Crystal; Symmetry; System; Method; Remark; Result; observed
SnTi2SrO6; #123; -; mBJ; -; calculated band-gap energy 1.44 eV; -
β-GaN; -; +3% uniaxial strain along [111], other dimensions held; DFT (PBE); doubtful; ε∞ (isotropic average) 6.473; unstrained GaN (zinc blende, F-43m): electronic permittivity 5.35 (single crystal, 300 K)
AlGaInP3; #8; -1.6% biaxial strain in the (100) plane; MACE-MPA-0 (machine-learned potential); -; "strain-induced change in total energy 5.741 meV/atom; half-trace of the in-plane stress tensor (compression negative) -2.539 GPa"; -
BiGaNi2; #31; +1.5% uniaxial strain along [001]; DFT (PBE); -; "distance from bismuth to the furthest atom in its first coordination sphere 3.459 Å; average strain perpendicular to the loading direction -0.618 %"; -
NaScF4; #166; -; HSEsol; -; calculated band-gap energy 8.53 eV; -
FeB-type HfSi; #62; +2.4% biaxial strain in the (100) plane, other dimensions held; DFT (PBEsol); doubtful; strain-induced change in total energy 21.22 meV/atom; -
Bi3Ga2In; #156; +1.6% biaxial strain in the (0001) plane, other dimensions held; DFT (PBEsol); -; "mean nearest-neighbour distance 2.791 Å; minimum first-shell coordination distance d_min of Bi 2.759 Å; distance from bismuth to the furthest atom in its first coordination sphere 2.925 Å"; -
Na5Cl4Br; R-3m; -; PBEsol0; -; calculated direct gap Eg,dir 6.140 eV; -
Sr2MnMoO6; Fm-3m; at 4.5 GPa; vdW-DF-cx; doubtful; calculated band-gap energy 0.00 eV; -
TiSnBa2O6; #123; -; DFT (PBEsol); -; calculated band-gap energy 1.64 eV; -
Zn2MgO3; #36; -3% uniaxial strain along [010], other dimensions held; DFT (PBEsol); -; "strain-induced change in total energy 6.929 meV/atom; uniaxial tensile stress (negative in compression) -5.951 GPa"; -
epsilon-Fe; -; +1.5% biaxial strain in the (10-10) plane; DFT (PBEsol); doubtful; calculated band-gap energy 0.00 eV; unstrained Fe (Im-3m): band gap 0 eV (a metal, no gap)
Cd3Mg3S5Se; P3m1; -; DFT (PBEsol); -; "harmonic mean of the directional hole effective masses 0.525 m_e; Hill shear modulus 17.18 GPa; E_VRH 46.90 GPa; stiffness matrix element C11 83.06 GPa; stiffness matrix element C12 50.17 GPa"; -
Pt; Fm-3m; -; r2SCAN meta-GGA; -; volume per atom 15.3 A^3/atom; volume 15.09 Å³/atom (diffraction)
PbSe; -; sheet, on the lattice of SnSe; r2SCAN meta-GGA; doubtful: it relaxed to a cell whose proportions differ from the given one's by over 8%; valence band maximum below the vacuum level 4.40 eV; -
HfSi3C2Ge2; #6; -; DFT (PBE); -; density of states within about 0.2 eV of the Fermi energy 0.106 states/eV per atom; -